First-principles data

Formula  Space group  Case  Method  Remark  Result  experiment
ordered InP₀.₅Sb₀.₅  P4/mmm, no. 123  -  PET-MAD-S 1.6 (machine-learned potential)  without LO-TO splitting  top zone-centre optical mode 181 cm^-1  -
TiHfCN  I-4m2, no. 119  -  GGA-PBEsol  -  ΔHf -1.47 eV atom⁻¹  -
NaBaHfBiO6  F-43m  -  revPBE  doubtful: it includes the strain energy of another functional's geometry  ΔHf -2.11 eV atom⁻¹  -
LaYGa₂O₆  R32, no. 155  P = 10 GPa  HSE06@PBE  -  computed E_gap 5.73 eV  -
PbGe5C2  P3m1  at 16 GPa  GFN1-xTB (tight binding)  -  average volume per atom 15.9 Å^3/atom  -
TaReS₂Se₂  P3m1, no. 156  -  PBE+D3(BJ)  -  ΔHf -0.64 eV atom⁻¹  -
ordered Ge₀.₉Si₀.₁  R3m, no. 160  -  GFN1-xTB (tight binding)  -  c44 31.12 GPa; Poisson's ratio νH in the Hill approximation 0.286; Vickers hardness HV from an empirical formula 5.215 GPa; longitudinal wave velocity of the polycrystalline aggregate 4.959 km s⁻¹; S-wave velocity of the polycrystalline material 2.713 km s⁻¹; θD^el 311.7 K  -
rock-salt TiC  Fm-3m  -  GGA-PBE  -  crystal density 4.887 g/cc; average distance from each atom to its closest neighbor 2.167 Å; a-axis length 4.334 Å; average Ti-site bond length (6 nearest neighbors) 2.167 Å  density = 4.95 g/cm³ (theoretical (fully dense)), a = 4.32 Å
nickel  Fm-3m, no. 225  -  GGA-PBE  -  θD^el 487.9 K  Debye temperature = 450 K (fcc)
Hf₂Te₂P  -  two-dimensional (2D) nanosheet  WC  -  workfunction 4.92 eV  -
ordered In₁.₅Al₀.₅O₃  R3, no. 146  (10-10) biaxial strain, ε∥ = +2%, ε⊥ = 0  DFT-LDA  -  average distance from each atom to its closest neighbor 2.004 Å; shortest bond length from O to its first coordination sphere 1.919 Å; longest O–neighbour distance in the first coordination sphere 2.307 Å  -
MgNi₂Al₂O₇  C2/c, no. 15  -  PBE+U  -  a-axis length 12.62 Å; length of lattice vector b 8.779 Å; lattice parameter c 5.420 Å; β (conventional cell) 105.5 °  -